First-principles data

formula & symmetry & system & experiment & functional & remark & resistivity from phonons at 300 K (in the basal plane) [μΩ cm] & resistivity from phonons at 300 K (along c) [μΩ cm] & electron-phonon coupling constant λ & electrons' mean free path at 300 K [nm] \\
\hline
MoRuNi$_2$ intermetallic & I4/mmm & - & - & r2SCAN meta-GGA & - & 40.69 & 39.47 & 1.044 & 2.015 \\
Ta2NiAl3 & P63/mmc & - & - & r2SCAN meta-GGA & - & 31.55 & 9.446 & 0.143 & 13.65 \\
CuHfSn intermetallic & P6$_3$mc & in the CuTiSn lattice & - & GGA-PBEsol & - & 65.84 & 14.94 & 0.318 & 8.258 \\
Ta$_5$W intermetallic & P4/mmm & - & - & r2SCAN meta-GGA & - & 12.16 & 22.49 & 0.738 & 4.566 \\
ZrTaNb intermetallic & I4mm & in the TiTaNb lattice & - & GGA-PBEsol & - & 35.64 & 52.14 & 1.630 & 1.523 \\
Nb$_2$CSb & P6$_3$/mmc & in the Hf$_2$CSb lattice & - & r2SCAN meta-GGA & doubtful & 111.2 & 92.62 & 2.012 & 1.407 \\
LuTiSi & P4/nmm & on the lattice of LuTiGe & - & r2SCAN meta-GGA & - & 37.19 & 76.99 & 0.273 & 4.879 \\
TaSiAs & P4/nmm & - & TaSiAs (P4/nmm): resistivity = 310 μΩ cm (nanostructure, 620 nm, in the basal plane, 300 K, four-terminal resistance), resistivity = 154 μΩ cm (nanostructure, 255 nm, 300 K, four-terminal resistance) & r2SCAN meta-GGA & - & 42.11 & 41.88 & 0.276 & 8.064 \\